crystal	symmetry	method	volume at 300 K with vibrations by r2SCAN [Å³ per atom]	expt.
corundum (Al2O3)	-	r2SCAN, at 300 K with vibrations	8.60	volume 8.50 Å³/atom (diffraction)
Nb6BiSb	Pm-3	r2SCAN, at 300 K with vibrations	18.93	-
scheelite-type CaSeO4	-	r2SCAN, at 300 K with vibrations	12.60	-
CeYPaO6	Imm2	r2SCAN, at 300 K with vibrations	13.21	-
MoC	I41md	r2SCAN, at 300 K with vibrations	10.42	-